Computed values

formula	space group	theory	remark	result	measured
Ba5Ti2N6	#2	r2SCAN	-	ρ_calc 5.50 g/cm3; ΔE vs. competing phases -51 meV/atom; atomization energy per atom 4.94 eV per atom	-
Sc4SiN3	#194	r2SCAN	-	magnetic moment 0.0 μB per atom	-
Bi4SiSe7	#164	vdW-DF-cx	-	volume 27 Å³/atom	-
LaPd2Al3	P6/mmm	r2SCAN	-	volume 19 Å³/atom	volume 18.51 Å³/atom (diffraction)
Ca3Al2O6(100)	#1	r2SCAN	may be polar	surface energy per unit area 0.9 J m⁻²	-
Zn2NiSeO6	#15	r²SCAN+U	-	E_f -1.2 eV per atom	-
ScSiS3	#162	r2SCAN	-	ρ_calc 2.50 g/cm3; ΔE vs. competing phases 50 meV/atom; atomization energy per atom 4.90 eV per atom	-
BaIBr	#62	the study of doping limits (r²SCAN+rVV10, against HSE06's band edges)	-	n-type doping limit below the conduction band minimum -0.60 eV	-
MgCd3S4	#215	an optimally tuned hybrid (PBE-based)	-	optimally tuned αSR 32.1 %; position variance ⟨r²⟩ − ⟨r⟩² of the tuning Wannier function 2.62 Å²	-
In2SnTe	P-4m2	HSE06	-	computed VBM–CBM gap 0.1 eV	-
WGeAs	#12	r2SCAN	-	ρ_calc 10.87 g/cm3; ΔE vs. competing phases 48 meV/atom; atomization energy per atom 4.91 eV per atom; DOS at EF 0.11 per eV per atom	-
Cd4BeTe5	#82	r2SCAN	-	E_f -0.5 eV per atom	-